DFT results

Within r2SCAN+rVV10, BaSe3 (P-421m) (temperature: 300) is found to have a lattice contribution to the thermal conductivity at room temperature, maximized over direction (Boltzmann equation, r2SCAN functional) of 1.34 W/m-K, a κ<sub>L</sub> (avg., isotopically pure, 300 K, r2SCAN-BTE) of 1.33 W/m-K, a four-phonon contribution to the total scattering rate of heat-carrying phonons at room temperature (BTE, r2SCAN) of 6.9 %, a thermal-conductivity-weighted median phonon mean free path at room temperature from r2SCAN BTE calculations of 15.3 nm, a κ<sub>lat</sub> along the a axis at room temperature from the phonon Boltzmann equation in r2SCAN of 1.34 W/m-K and a phonon thermal conductivity along b at room temperature from r²SCAN Boltzmann transport calculations of 1.34 W/m-K. Experiment gives BaSe3 (P-421m) a thermal conductivity of 1.07 W/(m K) (polycrystal, 295 K, total thermal conductivity of a semiconductor).
Ga<sub>4</sub>NaN<sub>4</sub>H (P3m1) (temperature: 300) was studied in DFT-r2SCAN, where its lattice contribution to the thermal conductivity at room temperature, maximized over direction (Boltzmann equation, r2SCAN functional) equals 57.14 W/m-K, its κ<sub>L</sub> (avg., isotopically pure, 300 K, r2SCAN-BTE) equals 42.07 W/m-K, its four-phonon contribution to the total scattering rate of heat-carrying phonons at room temperature (BTE, r2SCAN) equals 8.0 %, its thermal-conductivity-weighted median phonon mean free path at room temperature from r2SCAN BTE calculations equals 78.0 nm, its κ<sub>lat</sub> along the a axis at room temperature from the phonon Boltzmann equation in r2SCAN equals 57.14 W/m-K and its phonon thermal conductivity along b at room temperature from r²SCAN Boltzmann transport calculations equals 57.14 W/m-K.
Within DFT-r2SCAN, Ti2Nb3Co4CuGe5 (C2) is found to have a lattice contribution to the thermal conductivity at room temperature, maximized over direction (Boltzmann equation, r2SCAN functional) of 19.41 W/m-K.
Within DFT-r2SCAN, HgAs2 (P41212) (temperature: 300) is found to have a lattice contribution to the thermal conductivity at room temperature, maximized over direction (Boltzmann equation, r2SCAN functional) of 0.62 W/m-K, a κ<sub>L</sub> (avg., isotopically pure, 300 K, r2SCAN-BTE) of 0.56 W/m-K, a four-phonon contribution to the total scattering rate of heat-carrying phonons at room temperature (BTE, r2SCAN) of 26.4 %, a thermal-conductivity-weighted median phonon mean free path at room temperature from r2SCAN BTE calculations of 46.2 nm, a κ<sub>lat</sub> along the a axis at room temperature from the phonon Boltzmann equation in r2SCAN of 0.53 W/m-K and a phonon thermal conductivity along b at room temperature from r²SCAN Boltzmann transport calculations of 0.53 W/m-K.
SnCoFeTa<sub>2</sub>Sb (R3m) (temperature: 300) was studied in r2SCAN+rVV10, where its lattice contribution to the thermal conductivity at room temperature, maximized over direction (Boltzmann equation, r2SCAN functional) equals 24.76 W/m-K, its κ<sub>L</sub> (avg., isotopically pure, 300 K, r2SCAN-BTE) equals 25.15 W/m-K, its four-phonon contribution to the total scattering rate of heat-carrying phonons at room temperature (BTE, r2SCAN) equals 2.8 %, its thermal-conductivity-weighted median phonon mean free path at room temperature from r2SCAN BTE calculations equals 65.4 nm, its κ<sub>lat</sub> along the a axis at room temperature from the phonon Boltzmann equation in r2SCAN equals 24.76 W/m-K and its phonon thermal conductivity along b at room temperature from r²SCAN Boltzmann transport calculations equals 24.76 W/m-K.
HZO (Cmmm) (temperature: 300, grain: 20) was studied in DFT-r2SCAN, where its lattice contribution to the thermal conductivity at room temperature, maximized over direction (Boltzmann equation, r2SCAN functional) equals 27.52 W/m-K, its κ<sub>L</sub> (avg., isotopically pure, 300 K, r2SCAN-BTE) equals 19.81 W/m-K, its four-phonon contribution to the total scattering rate of heat-carrying phonons at room temperature (BTE, r2SCAN) equals 5.8 %, its thermal-conductivity-weighted median phonon mean free path at room temperature from r2SCAN BTE calculations equals 33.7 nm, its κ<sub>lat</sub> along the a axis at room temperature from the phonon Boltzmann equation in r2SCAN equals 16.58 W/m-K and its phonon thermal conductivity along b at room temperature from r²SCAN Boltzmann transport calculations equals 14.77 W/m-K.
Within DFT-r2SCAN, Li3Sm3Te2O12 (Ia-3d) is found to have a lattice contribution to the thermal conductivity at room temperature, maximized over direction (Boltzmann equation, r2SCAN functional) of 6.30 W/m-K.
BaW6O12 (R-3) (temperature: 300) was studied in DFT-r2SCAN, where its lattice contribution to the thermal conductivity at room temperature, maximized over direction (Boltzmann equation, r2SCAN functional) equals 5.02 W/m-K, its κ<sub>L</sub> (avg., isotopically pure, 300 K, r2SCAN-BTE) equals 4.05 W/m-K, its four-phonon contribution to the total scattering rate of heat-carrying phonons at room temperature (BTE, r2SCAN) equals 5.5 %, its thermal-conductivity-weighted median phonon mean free path at room temperature from r2SCAN BTE calculations equals 45.9 nm, its κ<sub>lat</sub> along the a axis at room temperature from the phonon Boltzmann equation in r2SCAN equals 3.54 W/m-K and its phonon thermal conductivity along b at room temperature from r²SCAN Boltzmann transport calculations equals 3.54 W/m-K.
calcium indate (Fd-3m) was studied in DFT-r2SCAN, where its lattice contribution to the thermal conductivity at room temperature, maximized over direction (Boltzmann equation, r2SCAN functional) equals 14.71 W/m-K.
LuTaP2 (P63/mmc) (temperature: 300) was studied in DFT-r2SCAN (remark: without scattering by electrons; metallic, and in good metals electrons carry most of the heat; the lattice part leaves out scattering by electrons, so may be too high), where its lattice contribution to the thermal conductivity at room temperature, maximized over direction (Boltzmann equation, r2SCAN functional) equals 38.81 W/m-K, its κ<sub>L</sub> (avg., isotopically pure, 300 K, r2SCAN-BTE) equals 35.43 W/m-K, its κ<sub>lat</sub> along the a axis at room temperature from the phonon Boltzmann equation in r2SCAN equals 38.81 W/m-K, its phonon thermal conductivity along b at room temperature from r²SCAN Boltzmann transport calculations equals 38.81 W/m-K and its lattice contribution to the c-axis thermal conductivity at room temperature from Boltzmann transport theory at the r2SCAN level equals 28.51 W/m-K.
Within DFT-r2SCAN, WZnN<sub>2</sub> (P3m1) (temperature: 300) (remark: without scattering by electrons) is found to have a lattice contribution to the thermal conductivity at room temperature, maximized over direction (Boltzmann equation, r2SCAN functional) of 25.44 W/m-K, a κ<sub>L</sub> (avg., isotopically pure, 300 K, r2SCAN-BTE) of 21.12 W/m-K, a κ<sub>lat</sub> along the a axis at room temperature from the phonon Boltzmann equation in r2SCAN of 25.44 W/m-K, a phonon thermal conductivity along b at room temperature from r²SCAN Boltzmann transport calculations of 25.44 W/m-K and a lattice contribution to the c-axis thermal conductivity at room temperature from Boltzmann transport theory at the r2SCAN level of 9.77 W/m-K.
WRbSbO<sub>6</sub> (P4<sub>1</sub>22) (temperature: 300) was studied in DFT-r2SCAN, where its lattice contribution to the thermal conductivity at room temperature, maximized over direction (Boltzmann equation, r2SCAN functional) equals 2.18 W/m-K, its κ<sub>L</sub> (avg., isotopically pure, 300 K, r2SCAN-BTE) equals 1.79 W/m-K, its four-phonon contribution to the total scattering rate of heat-carrying phonons at room temperature (BTE, r2SCAN) equals 13.0 %, its thermal-conductivity-weighted median phonon mean free path at room temperature from r2SCAN BTE calculations equals 3.8 nm, its κ<sub>lat</sub> along the a axis at room temperature from the phonon Boltzmann equation in r2SCAN equals 1.58 W/m-K and its phonon thermal conductivity along b at room temperature from r²SCAN Boltzmann transport calculations equals 1.58 W/m-K.